DFT results

According to r2SCAN+D3(BJ)-ATM, a sheet of WSSe [Pm] (2 layers) (remark: doubtful) has an ionization energy of 5.2 eV.
At the PBE+D3(BJ) level, an atomically thin sheet of rhombohedral WSeTe [No. 160] (1-layer-thick film) (remark: doubtful) shows an ionization energy of 5.2 eV.
According to DFT (LDA), zinc blende hafnium(IV) carbide(110) (thickness t = 14.1 Å) has an ionization energy of 3.1 eV.
At the DFT-PBE level, pyrite ferrous disulfide(001) (thickness t = 7.9 Å) (remark: doubtful) shows an ionization energy of 4.9 eV.
At the DFT-PBEsol level, trigonal Hg$_2$SSe(11$\bar{2}$0) [No. 156] (thickness t = 4.3 Å) shows an ionization energy of 5.5 eV.
At the DFT-PBEsol level, baddeleyite-type titanium(IV) oxide(001) (thickness t = 4.9 Å) (remark: doubtful: the cells may differ in a second way, such as a distortion that only some of them made, so their differences needn't come from the stated change) shows an ionization energy of 7.5 eV. In experiments on TiO2 (P42/mnm), the ionisation energy is 7.36 eV (single crystal, (001) face, photoelectron spectroscopy).
At the vdW-DF-cx level, elemental silicon-I(110) (7.7 Å layer with hydrogen surface passivation) shows an ionization energy of 4.8 eV.
At the DFT-PBE level, a (010)-oriented film of ZrO$_2$ (zirconium(IV) oxide) (roughly 8 Å in thickness, outermost Zr sites occupied by Ti) shows an ionization energy of 5.1 eV.
At the PW91 level, the (11-20) surface of BaCaF4 [R-3m] (8.3 Å film) shows an ionization energy of 6.5 eV.
At the DFT-r2SCAN level, B1 calcium monotelluride(001) (thickness t = 18.9 Å) shows an ionization energy of 4.8 eV.
At the DFT-r2SCAN level, monoclinic Sc$_3$AlN$_4$(010) [No. 12] (thickness t = 6.2 Å) shows an ionization energy of 3.6 eV.
At the PBEsol+D3(BJ) level, an atomically thin sheet of monoclinic H$_4$MgCdO$_4$ [No. 12] (1-layer-thick film) shows an ionization energy of 4.2 eV.
At the PBE0@PBE level, sphalerite zinc telluride(110) (thickness t = 8.6 Å) shows an ionization energy of 6.1 eV. In the lab, the (110) surface of ZnTe (F-43m) shows an ionisation energy of 5.76 eV ((110) face).
At the DFT-PBE level, rhombohedral MgSnSTe(11$\bar{2}$0) [No. 160] (thickness t = 18.3 Å) shows an ionization energy of 4.1 eV.
At the DFT-PBE level, rhombohedral MgPbSSe(11$\bar{2}$0) [No. 160] (thickness t = 8.1 Å) shows an ionization energy of 5.2 eV.
According to HSE06@PBE, a sheet of r-BN [R3m] (4 layers) (remark: doubtful) has an ionization energy of 6.7 eV.
At the DFT-PBEsol level, the (11-20) surface of InAlN2 [P3m1] (8.3 Å film) shows an ionization energy of 5.4 eV.
According to DFT-PBEsol, hexagonal SnGe(10$\bar{1}$0) [No. 186] (3.7 Å layer with hydrogen surface passivation) has an ionization energy of 4.8 eV.
According to DFT (LDA), the (111) surface of antifluorite Li2Se [Fm-3m] (17.2 Å film) has an ionization energy of 4.7 eV.
At the HSE06@PBE level, orthorhombic Zn$_3$SeTe$_2$(100) [No. 44] (thickness t = 4.2 Å) shows an ionization energy of 6.1 eV.
At the PBE+D3(BJ) level, NaCl-type ytterbium(II) sulfide(001) (thickness t = 17.0 Å) (remark: 4f levels left out) shows an ionization energy of 5.0 eV.
According to DFT-r2SCAN, wurtzite SiGe(11$\bar{2}$0) (3.9 Å layer with hydrogen surface passivation) has an ionization energy of 5.7 eV.
At the DFT-PBEsol level, anatase hafnium(IV) oxide(001) (thickness t = 5.2 Å) shows an ionization energy of 5.9 eV.
According to DFT-HSE06, γ-copper monochloride(110) (thickness t = 9.4 Å) has an ionization energy of 6.4 eV.